Simulation summary

At the PET-OMAD-S+D3(BJ) (machine-learned potential) level, Mg6ZnO7 [R-3m] (-1.6% uniaxial strain along [0001]) shows a volume of 9.1 Å³ per atom.
At the DFT-PBEsol level, K5AuO2I2 [No. 55] (under an applied pressure of 2 GPa) shows a volume of 25.2 Å³ per atom. Measurements on K5AuO2I2 (Pbam) at ambient pressure find a volume of 27.84 Å³/atom (diffraction).
At the DFT-PBEsol level, MnZnS2 [No. 8] (+2% (010) biaxial strain) shows a volume of 20.0 Å³ per atom.
At the SevenNet-0 (machine-learned potential) level, Ti5S8 [C2/m] (+2.4% biaxial strain in the (001) plane) shows a volume of 18.8 Å³ per atom.
According to PBE+D3(BJ), MoSSe [P-6m2] has a volume of 18.4 Å³ per atom.
At the PBEsol+U level, ZnV2P4O14 [No. 2] shows a volume of 11.4 Å³ per atom.
At the PBE+D3(BJ) level, AsPN2I4 [No. 8] shows a volume of 34.1 Å³ per atom.
According to DFT-PBEsol, Rb2CaSnIBr5 [Pmmm] has a volume of 38.4 Å³ per atom.